Formula & Symmetry & Case & experiment & Method & Remark & Result \\
\hline
HgTe & P3221 & +2.4% shear strain between [11-20] and [0001] & HgTe (zinc blende, F-43m): highest zone-centre phonon = 116 cm⁻¹ (film, 1.5 K, resonant Raman scattering) & optB88-vdW & without LO-TO splitting & top zone-centre optical mode 158 1/cm \\
Mg2Cd3Te5 & R3m & -2% biaxial strain in the (10-10) plane & - & DFT-r2SCAN & - & E(ε) − E(0) 5.161 meV atom⁻¹; average in-plane normal stress (+ tensile, − compressive) -1.197 GPa \\
CsF$_4$KO$_2$W & Cm & (001)-plane biaxial strain: -1.5% & - & DFT-PBEsol & - & E(ε) − E(0) 1.022 meV atom⁻¹; average in-plane normal stress (+ tensile, − compressive) -0.604 GPa \\
ZnSiO3 & Amm2 & - & - & DFT-r2SCAN & - & effective mass of electrons 0.43 mₑ \\
ordered Ta$_{0.5}$Nb$_{0.5}$Au & P4/mmm & - & - & DFT-r2SCAN & - & ρ$_{ab}$ (phonon-limited, 300 K) 12.32 μΩ·cm; phonon-limited resistivity along the c axis at room temperature 19.46 μΩ·cm; electron-phonon mass enhancement parameter λ 0.440; electron mean free path at room temperature 7.075 nm \\
V2Ag3Zn & P4/mmm & - & - & r2SCAN+rVV10 & not the ground state; doubtful & average DOS within approximately ±0.2 eV of the Fermi level 1.023 states/eV per atom \\
titanium tin platinum selenide TiSnPtSe$_6$ & P312 & P = 3 GPa & - & optB88-vdW & - & softest optical mode frequency at q = 0 (negative if unstable) -63.26 1/cm \\
Na2SrSiO4 & I-42m & - & - & DFT-r2SCAN & - & directional harmonic mean hole mass ⟨1/m$_h$*⟩⁻¹ 3.687 mₑ; ω$_{max}$(Γ) of the simulation cell 867.3 1/cm \\
ZrSi2-type Ge$_2$Hf & - & +2% [001] uniaxial strain & unstrained Ge2Hf (Cmcm): volume = 18.03 Å³/atom (diffraction) & DFT-HSE06 & - & average volume per atom 18 A^3/atom \\
rutile O$_2$W & P4$_2$/mnm & (100)-plane biaxial strain: +0.5% & unstrained O2W (P21/c): volume = 11.09 Å³/atom (diffraction) & TM & - & average volume per atom 11 A^3/atom \\
ordered KMgSb$_{0.5}$P$_{0.5}$ & P2$_1$/m & 2/2 superlattice & - & PET-OMAD-S (machine-learned potential) & - & E$_f$ -0.6 eV atom⁻¹ \\
ordered Sr$_{1.75}$Ca$_{0.25}$N & R3m & - & - & DFT-r2SCAN & - & average volume per atom 29 A^3/atom \\
ordered FrBa$_{0.5}$Sr$_{0.5}$F$_3$ & Fm-3m & (111)-plane biaxial strain: -1% & - & DFT-PBEsol & without LO-TO splitting & top zone-centre optical mode 433 1/cm \\
AgCuFr$_2$O$_3$S & Cm & - & - & AM05+U & - & average volume per atom 28 A^3/atom \\
Cu5Sn & R32 & - & - & DFT-PBEsol & - & average volume per atom 13 A^3/atom \\
As$_2$Ga$_6$P$_3$Sb & P-4m2 & - & - & DFT-PBEsol & - & E$_f$ -0.3 eV atom⁻¹ \\